Computed values

Compound & Symmetry & Case & Functional & Remark & Result & experimental value \\
\hline
M'-gadolinium tantalate & - & +3% (001) biaxial strain & GGA-PBEsol & - & a-axis lattice constant 5.310 angstrom; cell parameter along the b axis 5.640 angstrom; c-axis length 5.226 angstrom; theoretical density 8.599 g/cc; average nearest-neighbor distance ⟨dNN⟩ 1.994 angstrom; d_min(O–first shell) 1.890 angstrom & GdTaO4 (P2/c): a = 5.17 Å (on the paper's own axes) \\
Hf7V & P-6m2 & +2% (0001) biaxial strain & GGA-PBEsol & doubtful & a-axis lattice constant 3.205 angstrom; c-axis length 19.04 angstrom; theoretical density 12.75 g/cc; average nearest-neighbor distance ⟨dNN⟩ 2.969 angstrom; d_min(V–first shell) 2.776 angstrom; maximum distance from V to its first-shell neighbors 3.205 angstrom & - \\